Computed values

r²SCAN predicts that monoclinic Ga1 Nb1 O4 [C2/m] ([100] axis strained uniaxially by +1.5%) has an electron band mass of 1.85 m_e.

HSE predicts that tetragonal Ba2 H2 Se1 [I4/mmm] ([100] axis strained uniaxially by +0.8%) has an electron band mass of 0.46 m_e.

r²SCAN gives trigonal Ir1 O6 Ru2 [P-3m1] a unit-cell parameter a of 3.445 angstrom, a length of lattice vector c of 8.261 angstrom, a theoretical density of 9.588 g/cm3 and an average nearest-neighbor distance of 2.070 angstrom.

r²SCAN gives hexagonal Cu1 La1 Pb1 [P63mc] a near-Fermi-level density of states (DOS, window half-width ≈ 0.2 eV) of 0.193 states/eV per atom.

r²SCAN predicts that cubic Cr1 Rh3 [Pm-3m] (under biaxial strain of -2% in the (001) plane) has a magnetic moment of 0.43 Bohr magnetons per atom.

HSE gives orthorhombic As1 Au2 Na1 [Cmcm] a calculated direct band gap of 0.968 eV.

r²SCAN gives tetragonal Al3 Ni2 Ru4 Si1 Ti2 [I4mm] (under biaxial strain of -1% in the (001) plane) a near-Fermi-level density of states (DOS, window half-width ≈ 0.4 eV) of 0.332 states/eV per atom, a ΔE vs. the undeformed cell of 3.867 meV/atom and a half-trace of the in-plane stress tensor (compression negative) of -4.501 GPa.

HSE gives triclinic Li4 Mn1 O12 P3 V1 [P1] a magnetic moment of 0.33 Bohr magnetons per atom.

r2SCAN-L gives tetragonal As4 In5 N1 [I4/mmm] a near-Fermi-level density of states (DOS, window half-width ≈ 0.2 eV) of 0.478 states/eV per atom.

PET-OMat-S+D3(BJ) (machine-learned potential) gives rhombohedral Ag3 S1 Se3 V1 [R3m] (remark: without LO-TO splitting) an ω_max(Γ) of 390 cm⁻¹.

PET-OMat-S (machine-learned potential) predicts that tetragonal Cd2 In1 Li1 Se4 [I-42m] (under biaxial strain of -1.5% in the (001) plane) has a volume per atom of 28.1 Å³ per atom.

As measured, Pb1 S1 (Fm-3m) has a volume of 25.86 Å³/atom (120 K, diffraction). AM05 predicts that tetragonal Pb1 S1 [I4/mmm] has a volume per atom of 25.8 Å³ per atom.

evGW0@PBEsol gives Cu3AuS2 [R32] (+1.5% uniaxial strain along [0001]) a calculated direct band gap of 1.844 eV.

r²SCAN gives monoclinic Rb2 Sn3 Te5 [C2/m] a volume per atom of 39.9 Å³ per atom.

PBEsol+DMFT gives trigonal C2 N3 Ta2 Ti3 [P3m1] a highest long-lived on-site d-electron moment in the paramagnetic (PM) phase of 0.214 μ_B, a largest instantaneous d-electron local moment of 1.449 μ_B and an effective mass enhancement of 1.161.

HSE06+D3 predicts that monoclinic C1 Cu1 N1 O1 [P21/m] has a calculated direct band gap of 4.570 eV and a hole conductivity effective mass (directional harmonic mean) of 1.680 m_e.